Bi2SbSe3 (P-3m1), at the lattice parameters of Bi2SbTe3 | DFT (LDA) | ⟨d_NN⟩: 3.143 Å | average Se-site bond length (6 nearest neighbors): 3.157 Å
HgBe3S3Se (P3m1) | DFT-PBE | mean atomic volume: 17.7 Å3/atom
Ga4Se3Te3 (P2/m), on the lattice of Al4Se3Te3 | PBE+D3(BJ) | ⟨d_NN⟩: 2.618 Å | average Ga-site bond length (6 nearest neighbors): 2.735 Å
ordered W0.25Mo0.75SSe (P3m1) | PBE+D3(BJ) | orientationally averaged effective hole mass (harmonic average): 0.909 m_e
NiFe (C2/m) | DFT-PBE | mean atomic volume: 11.3 Å3/atom [observed: NiFe (P4/mmm): volume = 11.49 Å³/atom (diffraction)]
RbNiCl3 (P63/mmc), -2.25% biaxial strain in the (0001) plane, other dimensions held | DFT-PBE | softest optical mode frequency at q = 0 (negative if unstable): 38.36 cm⁻¹
Ag2F8MnTi (I-4) | DFT-r2SCAN | magnetic moment: 0.42 Bohr magnetons per atom
MgZn3O4 (Cm) | BLYP | mean atomic volume: 12.7 Å3/atom